α-beryllium chloride (Ibam) | revPBE (remark: it relaxed far from the starting structure) | E$_f$: -1.4 eV/atom; vs experiment: formation enthalpy -494 kJ/mol (SiS2 type)
Ba$_4$Ru$_3$O$_{10}$ (Cmce) | DFT-PBEsol | E$_f$: -2.0 eV/atom
ZnTe (zinc telluride) | r²SCAN+rVV10, corrected for spin-orbit coupling | E$_f$: -0.5 eV/atom; vs experiment: formation enthalpy -120 kJ/mol, or -0.624 eV/atom (zincblende (B3), 298 K)
1T-vanadium diselenide | PBE+U | μ$_{spin}$(V): 1.47 μ_B
rock-salt rubidium hydride | HSEsol | a: 5.927 Å; vs experiment: a = 6.04 Å (NaCl type (B1))
B2 ScPt (Pm$\bar{3}$m) | rev-vdW-DF2 | E$_f$: -1.3 eV/atom; vs experiment: formation enthalpy -209.6 kJ/mol
cubic iron(II,III) oxide | HSEsol | theoretical E$_g$ (direct): 0.78 eV
MgCu2-type YFe$_2$ | RPBE | mean atomic volume: 17 Å3/atom
ZrSnS3 (Pnma) | SCAN (remark: without LO-TO splitting) | highest-frequency Γ mode without LO–TO splitting: 334 cm⁻¹; vs experiment: highest zone-centre phonon 331.5 cm⁻¹ (single crystal, 5 K, Raman)
hexagonal MnPtGa (P63/mmc) | optB86b-vdW | μ$_{spin}$(Mn): 3.53 μ_B
K2Ca(CO3)2 (R-3m) | r²SCAN+D4 | mean atomic volume: 14 Å3/atom; vs experiment: volume 13.83 Å³/atom (diffraction)
TiOBr (titanium oxybromide) (Pmmn) | r²SCAN0 | μ$_{spin}$(Ti): 0.69 μ_B